DFT results

compound & symmetry & case & theory & remark & mean atomic volume [Å³/atom] & lab value \\
\hline
FePt & Pm$\bar{3}$m & - & RPBE & not the ground state & 14.7 & FePt (P4/mmm): volume = 13.70 Å³/atom (diffraction) \\
NiCoSi$_{2}$ & Pmc2$_{1}$ & at 12 GPa & PBE & - & 11.3 & - \\
Ru$_{4}$Nb$_{3}$Ti & Cmmm & -2% uniaxial strain along [100] & SevenNet-l3i5 (machine-learned potential) & - & 15.7 & - \\
In2CuSn & C2/m & at 0.5 GPa & PBEsol & - & 21.6 & - \\
Ca$_{3}$GeS & Imma & - & MACE-MPA-0 (machine-learned potential) & - & 28.8 & - \\
ordered Mo$_{0.25}$W$_{0.75}$Si$_{2}$ & C2/m & - & PBEsol & - & 13.4 & - \\
AlGaNa$_{2}$O$_{4}$ & P$\bar{3}$m1 & - & PBEsol & - & 11.8 & - \\
SnPbSeTe & P4/mmm & -2% biaxial strain in the (001) plane & vdW-DF2 & - & 34.6 & - \\
SnHfO$_{4}$ & P2$_{1}$/c & - & PBE & - & 12.7 & - \\
Na3SI & Pm-3m & - & r2SCAN+D4 & - & 29.2 & - \\
ordered InP$_{0.5}$Sb$_{0.5}$ & P$\bar{4}$m2 & - & LDA & - & 29.2 & - \\
FeAuOTe & Cmme & - & SevenNet-0 (machine-learned potential) & - & 21.7 & - \\
GaCaN & P4/nmm & - & LDA & - & 15.1 & volume = 16.05 Å³/atom (diffraction) \\
γ′-Co$_{3}$Ta & - & +1.5% biaxial strain in the (110) plane & optB88-vdW & - & 12.2 & unstrained Co3Ta (Pm-3m): volume = 12.36 Å³/atom (diffraction) \\
MoSeTe & Pm & +1% uniaxial strain along [001] & rev-vdW-DF2 & - & 23.2 & - \\
indium metal & Pmmn & at 1 GPa & PET-OMAD-S (machine-learned potential) & - & 25.0 & In (I4/mmm) at ambient pressure: volume = 25.49 Å³/atom (diffraction) \\
distrontium nitride & R$\bar{3}$m & - & r2SCAN+D3(BJ) & - & 29.2 & - \\
Ce & Fm-3m & started as C2/m & LDA & - & 22.9 & Ce (P63/mmc): volume = 34.38 Å³/atom (diffraction) \\
NiBiBaO$_{4}$ & Pnma & - & PBE+U & - & 17.4 & - \\
CaFeSn2O6 & Amm2 & at 8 GPa & PBE & - & 12.2 & - \\
GaBNSb & R3m & at 12 GPa & PET-MAD-S 1.6 (machine-learned potential) & - & 13.8 & - \\
Heusler SnRh$_{2}$Mn & Fm$\bar{3}$m & - & PBE & - & 15.6 & volume = 15.27 Å³/atom (diffraction) \\
Ni$_{3}$Co$_{2}$Si$_{10}$ & R$\bar{3}$m & - & GFN1-xTB (tight binding) & - & 14.3 & - \\
HfCo2NiSi4 & Pm & - & PBE & - & 13.4 & - \\
GaIn$_{2}$YAs$_{4}$ & Pmm2 & - & MACE-MPA-0 (machine-learned potential) & - & 23.1 & - \\
Cs3Bi & P63/mmc & - & PET-MAD-S 1.6 (machine-learned potential) & - & 53.4 & - \\
ZrAl$_{4}$C$_{4}$ & P$\bar{3}$m1 & - & r2SCAN & - & 11.8 & - \\
NbHf$_{2}$TiO$_{8}$ & Pmmm & +2.4% biaxial strain in the (100) plane & SevenNet-0 (machine-learned potential) & - & 12.4 & - \\
SnZnO2 & Pm & at 1 GPa & rev-vdW-DF2 & - & 17.7 & - \\
Cu$_{2}$Co & Fm$\bar{3}$m & - & EAM (force field) & - & 14.2 & - \\
Ga3PSb2 & P3m1 & at 4.5 GPa & PBE+rVV10L & - & 24.6 & - \\
AlIn$_{2}$N$_{3}$ & P3m1 & +1% biaxial strain in the (0001) plane & PBEsol+D3 & - & 14.0 & - \\